r2SCAN gives rhombohedral Hf₅Sc₅C₂N₈ (space group R-3m, no. 166) a volume of 11.7 Å³/atom.

r²SCAN+rVV10 gives monoclinic Bi₅Ti₃LaNa (space group C2/m, no. 12) a density of 8.51 g/cm3, a decomposition energy (negative if stable) of 13 meV/atom, an E_coh of 3.80 eV/atom and an electronic density of states at the Fermi level N(EF) of 0.59 per eV per atom.

r2SCAN gives orthorhombic Pt₂B (space group Pnnm, no. 58) a shear modulus of 49 GPa and an E of 137 GPa.

r2SCAN gives orthorhombic Si₅O₄N₄ (space group Pmc2₁, no. 26) a volume of 12.0 Å³/atom.

HSE06 gives hexagonal NdO₃H₃ (space group P6₃/m, no. 176) (remark: 4f levels left out) a theoretical minimum direct band gap of 5.46 eV.

r²SCAN+D4 gives the (0001) rhombohedral WV₆Se₁₁S₃ surface (space group R3, no. 146) a surface energy σ of 0.16 J/m².

PBEsol gives trigonal Zr₈Hf₈C₁₂F₉ (space group P-3m1, no. 164) an incompressibility of 135 GPa.

r2SCAN gives rhombohedral GaMn (space group R-3m, no. 166) an average energy of a set of vacancies of 0.82 eV.

r2SCAN predicts that monoclinic Sn₆As₄OS (space group Cm, no. 8) has a volume of 23.7 Å³/atom.

r2SCAN predicts that Na7O3(OH) (space group R3m) has an incompressibility of 42 GPa.

r2SCAN gives TaNi12CuZn2 (space group I4/mmm) a density of 10.03 g/cm3, a decomposition energy (negative if stable) of 27 meV/atom, an E_coh of 4.55 eV/atom and an electronic density of states at the Fermi level N(EF) of 0.64 per eV per atom.

r2SCAN gives Sc3Hf6Ti3AsTe23 (space group P31m) an incompressibility of 24 GPa.

In the lab, LaOI (P4/nmm) shows a band gap of 4.82 eV (powder, diffuse reflectance). HSE06 predicts that tetragonal LaOI (space group I4/mmm, no. 139) has a theoretical minimum direct band gap of 4.80 eV.

r2SCAN gives trigonal GaNb₃Si₅ (space group P3₁21, no. 152) a theoretical Eg of 0.00 eV.

r²SCAN+rVV10 gives orthorhombic Sn₃Ca₉Na₂O₄ (space group Cmmm, no. 65) an incompressibility of 58 GPa.

r2SCAN predicts that the (100) cubic Ba₂As₇I surface (space group P2₁3, no. 198) has a surface energy σ of 0.29 J/m².

r²SCAN+rVV10 predicts that monoclinic LuTbBr₃ (space group C2/m, no. 12) (remark: 4f moments left out) has a magnetization M of 0.00 μ_B/atom.

r2SCAN gives BaAl2As2 (space group P21/c) a density of 4.30 g/cm3 and a decomposition energy (negative if stable) of 6 meV/atom.

r²SCAN+rVV10 predicts that trigonal VAl₂Te₄ (space group P-3m1, no. 164) has an interlayer slip barrier per unit area of 1.43 meV Å⁻² and an interlayer slip barrier (harder-to-shear interface if there are two) of 1.43 meV Å⁻².

r2SCAN gives the (110) cubic Ni₂MoTa₃N surface (space group Fd-3m, no. 227) (NM calculation) a surface energy σ of 3.07 J/m².

r2SCAN gives CaY2MgAl2Hf2O12 (space group I-42d) a density of 5.74 g/cm3 and an E_coh of 6.90 eV/atom.

r²SCAN+U+rVV10 gives monoclinic CuP₂O₆ (space group C2/c, no. 15) an enthalpy of formation of -2.05 eV/atom.

r2SCAN gives the (101) monoclinic ReVSi₄ surface (space group P2₁/m, no. 11) a work function φ of 4.50 eV.

r²SCAN+U gives cubic CoNi₁₆Si₇O₃₂ (space group P-43m, no. 215) an incompressibility of 221 GPa.